Calculated properties

1. hexagonal SnNi$_{3}$Ge in P$\bar{6}$m2: r2SCAN volume 13.8 Å^3/atom
2. orthorhombic SiSF$_{2}$ in Amm2: r2SCAN volume 18.9 Å^3/atom
3. hexagonal CuLi$_{2}$Ge in P6$_{3}$/mmc: rev-vdW-DF2 volume 15.4 Å^3/atom
4. tetragonal ordered GeTe$_{0.5}$S$_{1.5}$ in I$\bar{4}$: r2SCAN volume 27.2 Å^3/atom
5. Hf10Ta2Be4HgSi8Te4 in P2/m: r2SCAN+rVV10 volume 19.0 Å^3/atom
6. InBO3 in P-62c: r2SCAN volume 11.2 Å^3/atom; vs observed: InBO3 (R-3c): volume = 10.36 Å³/atom (296 K, diffraction)
7. monoclinic Ge$_{15}$TeO$_{32}$ in C2: r2SCANh volume 9.3 Å^3/atom
8. monoclinic LaBi$_{6}$RuO$_{32}$N$_{8}$ in Cm: r2SCAN+rVV10 volume 12.8 Å^3/atom
9. monoclinic Ta$_{3}$BiY$_{12}$O$_{28}$ in P2: r2SCANh volume 13.3 Å^3/atom
10. cubic InRhSb in F$\bar{4}$3m: r2SCAN volume 21.3 Å^3/atom
11. rhombohedral SeS in R$\bar{3}$: r2SCAN volume 29.1 Å^3/atom
12. monoclinic ordered PtAs$_{0.5}$P$_{1.5}$ in P2$_{1}$: r2SCAN volume 16.2 Å^3/atom
13. NaWO2N in P212121: HSE06+D3 volume 11.3 Å^3/atom
14. orthorhombic CrNb$_{2}$BC$_{2}$ in Cmcm: r2SCAN volume 10.4 Å^3/atom
15. cubic Zn$_{2}$CoTa in F$\bar{4}$3m: r2SCAN volume 13.5 Å^3/atom
16. orthorhombic AgCa$_{2}$N in Cmcm: PBEsol volume 19.6 Å^3/atom
17. FeB-type NiY: r2SCAN volume 20.1 Å^3/atom; vs observed: volume = 20.34 Å³/atom (diffraction)
18. triclinic PbBi$_{3}$Ge$_{5}$O$_{18}$As in P1: r2SCANh volume 15.2 Å^3/atom
19. hexagonal ReHf$_{15}$Mg$_{16}$B$_{64}$ in P6/mmm: r2SCAN volume 9.8 Å^3/atom
20. tetragonal Ru$_{4}$GdCsSi$_{2}$As$_{2}$ in P4/mmm: r2SCAN volume 20.8 Å^3/atom
21. rhombohedral Bi$_{3}$B$_{4}$Br$_{5}$ in R3: r2SCAN+rVV10 volume 27.1 Å^3/atom
22. triclinic TcW$_{8}$Lu$_{14}$CaO$_{48}$ in P1: r2SCAN volume 11.9 Å^3/atom
23. Li2TiGeO5 in P4/nmm: r2SCAN+rVV10 volume 10.6 Å^3/atom
24. orthorhombic WIn$_{2}$O$_{4}$ in P2$_{1}$2$_{1}$2$_{1}$: r2SCAN+rVV10 volume 18.6 Å^3/atom